C17Fe5NiO16 (P-1): theory against experiment

Volume. Calculations give 14.88 Å³/atom with PET-OMat-S+D3(BJ) (machine-learned potential), 14.41 Å³/atom with rVV10 and 14.88 Å³/atom with HSE06+D3. Measurements give 15.32 Å³/atom (296 K, diffraction).